| Crystal | Space group | System | Method | Remark | Result | expt. |
|---|---|---|---|---|---|---|
| AgFeS₂O₈ | C2/m, #12 | - | HISS | not the ground state | calculated largest energy gap near the Fermi level 3.477 eV; calculated occupied-unoccupied gap 3.477 eV; largest on-site spin moment 4.297 μ_B | - |
| potassium tantalum oxide KTaO₃ | R3̄, #148 | neutral lithium interstitial defect, calculated in a cell of 40 atoms | DFT-HSE06 | - | calculated largest energy gap near the Fermi level 5.391 eV; calculated occupied-unoccupied gap 0.000 eV | undoped KTaO3 (perovskite, Pm-3m): band gap = 3.5 eV (approximate) |
| GeS₂ | I4̄2d, #122 | platinum replacing germanium, 1 in every 10 substituted | DFT-HSE06 | doubtful | calculated largest energy gap near the Fermi level 1.082 eV | undoped GeS2 (phase not stated): band gap = 3.4 eV |
| Sn3TeSe8 | - | Bi substituting for Se (next to 3 Sn) in a sheet, 1 in 24 | DFT-HSE06 | - | calculated largest energy gap near the Fermi level 0.771 eV; calculated occupied-unoccupied gap 0.000 eV | - |
| CaFeOSe | P2₁, #4 | - | revTPSS | - | calculated largest energy gap near the Fermi level 0.978 eV; calculated occupied-unoccupied gap 0.978 eV | CaFeOSe (orthorhombic layered, corner-shared FeSe2O2 tetrahedra, Pnma): band gap = 1.83 eV (single crystal, 300 K, single-crystal optical absorption) |
| magnesium cadmium oxide MgCdO₂ | I4̄2d, #122 | neutral oxygen vacancy, calculated in a cell of 32 atoms | DFT-PBEsol | - | calculated largest energy gap near the Fermi level 0.906 eV; calculated occupied-unoccupied gap 0.906 eV | - |
| CsCuZnSe2 | Cmme | neutral Cu interstitial, 30-atom cell | DFT-PBEsol | - | calculated largest energy gap near the Fermi level 1.333 eV; calculated occupied-unoccupied gap 0.000 eV | - |
| GdTaO4 | P2/c | C substituting for O (3-fold site), 12.5% C | PBE0-1/3 | doubtful | calculated largest energy gap near the Fermi level 3.659 eV | - |
| AgCu₂PS₄ | Pmn2₁, #31 | antimony replacing phosphorus, 1 in every 4 substituted | HISS | - | calculated largest energy gap near the Fermi level 2.611 eV; calculated occupied-unoccupied gap 2.611 eV | - |
| rutile SnO2 | P42/mnm | Te substituting for Sn, 1 in 8 | HSE12 | - | calculated largest energy gap near the Fermi level 2.056 eV; calculated occupied-unoccupied gap 2.056 eV | SnO2 (P42/mnm): band gap = 3.7 eV (n-type) |
| AsOF | P2₁, #4 | selenium replacing oxygen, 12.5% Se doping | DD-RSH-CAM+SOC | - | calculated largest energy gap near the Fermi level 5.856 eV; calculated occupied-unoccupied gap 5.856 eV | - |
| MgC2 | P42/mnm | S substituting for Mg, 1 in 16 | TPSS | - | calculated largest energy gap near the Fermi level 1.879 eV; calculated occupied-unoccupied gap 1.879 eV | - |